BaCaO₂ in P4/mmm was studied in DFT (PBE), where its lowest ω_opt(Γ) (< 0 if imaginary) equals -207.5 cm^-1 and its average ε∞ equals 4.109.
Within DFT (PBEsol), HfTa₂NbC₄ in R3m (same cell size and shape as HfTa₂VC₄) is found to have a density of states N(E) averaged over approximately EF ± 0.2 eV of 0.279 states/eV per atom.
A freestanding sheet of HfWS₂Se₂ (same cell size and shape as HfZrS₂Se₂) was studied in RPBE, where its electron work function equals 5.09 eV.
Within SevenNet-l3i5 (machine-learned potential), In3Sb2As in P3m1 is found to have a second-order elastic constant C44 of 12.66 GPa, a VRH Poisson's ratio of 0.343, a Vickers hardness (empirical model) of 2.132 GPa, a polycrystalline longitudinal elastic wave velocity vl of 3.319 km s⁻¹, an isotropic aggregate VS of 1.624 km s⁻¹ and a θD from the mean sound velocity of 167.2 K.
Measurements on SrZrO3 (Pnma) find a volume of 13.79 Å³/atom (diffraction). Within r2SCAN meta-GGA, SrZrO₃ in Imma is found to have a volume per atom of 15.5 Å³/atom.
cubic perovskite PbSnO3 in Pm-3m (at 5 GPa) was studied in revTPSS, where its bulk modulus equals 191 GPa.
In the lab, SrHfO3 (Pnma) shows a band gap of 6.1 eV (film, spectroscopic ellipsometry). cubic SrHfO₃ was studied in GW (G₀W₀@LDA), where its theoretical lowest direct bandgap equals 6.108 eV.
In experiments on SnSe (Pnma), the smallest direct gap is 1.06 eV (orthorhombic layered, single crystal, 300 K, spectroscopic ellipsometry). orthorhombic SnSe in Pnma was studied in HSE06@PBE (remark: doubtful), where its theoretical lowest direct bandgap equals 1.393 eV.
Within r2SCAN meta-GGA, MgZnTe₂ in Cm is found to have a Te-site bond length averaged over the 4 nearest neighbours of 2.726 Å.
monoclinic NaOH was studied in r2SCAN meta-GGA, where its theoretical lowest direct bandgap equals 3.799 eV.
Within DFT (PBEsol), MgZnO₂ in Fmm2 (remark: without LO-TO splitting) is found to have a highest phonon wavenumber at q = 0 (without LO–TO splitting) of 562 cm^-1.
WMoS₃Se in P3m1 was studied in r2SCAN meta-GGA (remark: doubtful: it includes the strain energy of another functional's geometry), where its formation energy equals -0.89 eV/atom.
Rb2NiF6 in Fm-3m (on the lattice of Cs2NiF6) was studied in r2SCAN meta-GGA, where its theoretical lowest direct bandgap equals 2.500 eV.
Within r2SCAN+rVV10, MoZrSe₄ in P-6m2 is found to have a theoretical band gap of 0.00 eV.
Measurements on YAl2Si2 (P-3m1) at ambient pressure find a volume of 20.06 Å³/atom (diffraction). YAl₂Si₂ in P-3m1 (under 6 GPa pressure) was studied in DFT (PBEsol), where its volume per atom equals 18.4 Å³/atom.
Within AM05, A15 Nb₃Sb (-3.6% biaxial strain parallel to (001), zero out-of-plane strain) (remark: doubtful) is found to have a density of states N(E) averaged over approximately EF ± 0.2 eV of 0.431 states/eV per atom.